First-principles data

When cubic vacancy-ordered double perovskite rubidium hexaiodostannate is calculated with revPBE, the V/N is 52.4 Å³ per atom. In the lab, Rb2SnI6 (Fm-3m) shows a volume of 43.36 Å³/atom (diffraction).

When triclinic platinum gold tin germanide PtAuSnGe7 (space group P1) is calculated with PET-OMat-S (machine-learned potential), the V/N is 19.9 Å³ per atom.

We ran PET-OMAD-S+D3(BJ) (machine-learned potential) on 3R-molybdenum disulphide (space group R3m) and found that its V/N is 16.2 Å³ per atom. In the lab, it shows a volume of 17.61 Å³/atom (diffraction).

When rhombohedral ordered Mg3As1.5P0.5 (space group R-3m) is calculated with PW91, the V/N is 23.4 Å³ per atom.

When monoclinic ordered SnSe0.75S1.25 (space group Cm) is calculated with PBE+D3, the V/N is 24.7 Å³ per atom.

When orthorhombic intermetallic NiFe (space group Pmma) is calculated with EAM (force field), the V/N is 11.4 Å³ per atom. In experiments on NiFe (P4/mmm), the volume is 11.49 Å³/atom (diffraction).

When trigonal Cd6SeS2Te3 (space group P31m) is calculated with PBEsol, the V/N is 29.8 Å³ per atom.

When monoclinic TiGeSi (space group C2/c) is calculated with LDA, the V/N is 14.4 Å³ per atom.

When chalcopyrite AgGaS2 (space group I-42d) is calculated with PET-MAD-S 1.6 (machine-learned potential), the V/N is 21.5 Å³ per atom. Experimentally, AgGaS2 (I-42d) has a volume of 21.30 Å³/atom (diffraction).

We ran PET-OMat-S (machine-learned potential) on tetragonal hafnium zirconium nitride HfZr2N3 (space group I4/mmm) and found that its V/N is 12.0 Å³ per atom.

When monoclinic Ga2AlIn3P4As2 (space group Cm) is calculated with PBEsol, the V/N is 23.5 Å³ per atom.

When tetragonal WMoGeSi3 (space group P4mm) is calculated with PBEsol, the V/N is 13.7 Å³ per atom.